LAK predicts that Sc2AuAl (P4/mmm) (remark: doubtful: it includes the strain energy of another functional's geometry) has a formation enthalpy of -0.60 eV/atom.
In experiments on ZnTe (F-43m) at ambient pressure, the volume is 28.22 Å³/atom (diffraction). DFT-r2SCAN gives zinc telluride (F4̄3m, no. 216) (pressure: 6 GPa) a mean atomic volume of 25.9 Å³/atom.
DFT-r2SCAN predicts that YSc₂InN₄ (Pmmm, no. 47) (ε_biax = +0.75% in the (010) plane) has a lattice parameter a of 3.321 Å, a b lattice parameter of 4.676 Å, a lattice constant c of 6.567 Å, a crystal density of 5.694 g/cm3, an avg. NN distance rNN of 2.320 Å and a shortest Y–neighbor distance in the first coordination shell of 2.338 Å.
DFT-r2SCAN gives TlSeO₃F (P2₁/m, no. 11) a lattice parameter a of 4.448 Å, a b lattice parameter of 7.076 Å, a lattice constant c of 6.274 Å, a crystal density of 5.981 g/cm3, an avg. NN distance rNN of 1.875 Å and a conventional unit-cell parameter β of 99.87 degrees.
PET-OMAD-S (machine-learned potential) predicts that ScTa₅ (P6̄2m, no. 189) has an elastic modulus C11 of 162.0 GPa, an elastic modulus C12 of 210.0 GPa, an elastic modulus C13 of 123.8 GPa, an elastic modulus C33 of 263.5 GPa and an elastic modulus C44 of 18.32 GPa.
PET-MAD-S 1.6 (machine-learned potential) predicts that Ti3Mo3SnGe (R3) (remark: without LO-TO splitting) has a highest Γ-point phonon frequency of 268 cm⁻¹.
DFT-r2SCAN predicts that Ga₂AlP₃ (I4̄m2, no. 119) (pressure: 4.5 GPa) (remark: without LO-TO splitting) has a highest Γ-point phonon frequency of 477 cm⁻¹.
DD-r2SCANH predicts that CuAu-ordered GaAlN2 (P-4m2) (at 12 GPa) has a calculated band gap of 5.26 eV.
DFT-r2SCAN gives Pd2GeSi (Pmc21) a dimensionless electron–phonon coupling λel-ph of 0.323 and an electron mean free path (EMFP) at 300 K of 10.42 nm.
DFT (LDA) gives RhAuCuZn (Pmmm) (remark: doubtful: it relaxed to a cell whose proportions differ from the given one's by over 8%) a formation enthalpy of -0.21 eV/atom.
DFT-HSE06 gives RbBrCl₂ (R3̄m, no. 166) a calculated smallest valence-to-conduction band gap at the same k-point of 4.013 eV, a hole effective mass mh* harmonically averaged over directions of 2.307 m₀, a Voigt–Reuss–Hill shear modulus of 3.71 GPa, an E_VRH of 9.95 GPa, an elastic modulus C11 of 14.19 GPa and an elastic modulus C12 of 9.44 GPa.
DD-r2SCANH predicts that K₂AcLaSe₄ (P2/m, no. 10) has a calculated band gap of 3.88 eV.
DFT-PBEsol gives AlInO₂ (I4mm, no. 107) (-2% strain applied along the [110] axis) a mean atomic volume of 14.8 Å³/atom.
DFT-PBEsol predicts that Nb₂Ni (I4/mcm, no. 140) has an electronic DOS in a window of about ±0.2 eV centered on the Fermi energy of 1.178 states/eV per atom, a Voigt–Reuss–Hill shear modulus of 65.42 GPa, an E_VRH of 177.6 GPa, an elastic modulus C11 of 297.5 GPa, an elastic modulus C12 of 180.9 GPa and an elastic modulus C13 of 145.9 GPa.
PET-MAD-S 1.6 (machine-learned potential) predicts that RbNaCd₂P₂ (P4mm, no. 99) has a mean atomic volume of 26.0 Å³/atom.
DFT-HSE06 gives HfAl₂Mn₃ (P4/mmm, no. 123) (applied [100]–[001] shear of +5.4%) a calculated band gap of 0.00 eV.
DFT-r2SCAN gives LiNaHgF₆ (P312, no. 149) a lowest zone-center optical phonon frequency (negative if imaginary) of -178.1 cm⁻¹.
DFT (LDA) gives In₄AuSb₄As (Imm2, no. 44) an electronic DOS in a window of about ±0.4 eV centered on the Fermi energy of 0.412 states/eV per atom.
DFT-PBEsol gives Zn8SnGe3O16 (Cm) a maximum zone-centre phonon frequency ω_max of the modelled cell of 733.1 cm⁻¹ and an energy of mixing ΔE_mix (reference states: Zn₂GeO₄ and Zn₂SnO₄, both in space group Imma) of 1.480 meV per atom.
DFT-r2SCAN predicts that In₄AlN₅ (Imm2, no. 44) has a crystal density of 6.406 g/cm3, an avg. NN distance rNN of 2.052 Å, a lattice parameter a of 3.428 Å, a b lattice parameter of 17.30 Å, a lattice constant c of 4.862 Å and a mean nearest-neighbour (NN) distance of nitrogen for a coordination number of 4 of 2.112 Å.
HISS+SOC gives Na2Ga2OSe3 (C2) (+0.5% uniaxial strain along [010]) a calculated band gap of 3.21 eV.
rVV10 gives VSn₂S₃Se₃ (R3, no. 146) ((0001)-plane biaxial strain: +2.4%, cell clamped out of plane) an electronic DOS in a window of about ±0.2 eV centered on the Fermi energy of 0.314 states/eV per atom, an E_strained − E_unstrained of 10.81 meV per atom and a mean in-plane stress σ∥ (positive = tensile) of 2.854 GPa.
DFT-r2SCAN gives Ga₃Al₂N₃Sb₂ (R3m, no. 160) a mean atomic volume of 17.3 Å³/atom.
PET-OMat-S+D3(BJ) (machine-learned potential) predicts that InGa₃N₄ (P4̄m2, no. 115) (+2.25% strain applied along the [100] axis) has an E_strained − E_unstrained of 4.502 meV per atom and a uniaxial stress σ (positive in tension) of 5.010 GPa.
DFT-r2SCAN predicts that Cd₂Zn₃S₂Se₃ (R3m, no. 160) ((112̄0)-plane biaxial strain: +2%, cell clamped out of plane) (remark: without LO-TO splitting) has a highest Γ-point phonon frequency of 306 cm⁻¹.
GFN1-xTB (tight binding) predicts that PbGe₈Si₃ (P3m1, no. 156) has a lowest zone-center optical phonon frequency (negative if imaginary) of 19.40 cm⁻¹.
DFT-HSE06 gives LaCo₂Ga (R3̄m, no. 166) a magnetic moment of 0.92 μB per atom.
DFT-r2SCAN gives ScAl2GaN4 (Pmm2) (remark: without LO-TO splitting) a highest Γ-point phonon frequency of 718 cm⁻¹.
AM05 gives MgNiO2 (I41/amd) (remark: not the ground state; doubtful) a mean atomic volume of 9.0 Å³/atom.
DFT-r2SCAN predicts that Mg₂Sc₃Cu (P4/mmm, no. 123) has a calculated band gap of 0.00 eV.
DFT-HSE06 gives delafossite LaCuO2 (R-3m) a calculated band gap of 3.91 eV.
MS-PBEl predicts that Sc₂SnN (R3̄m, no. 166) has a formation enthalpy of -1.26 eV/atom.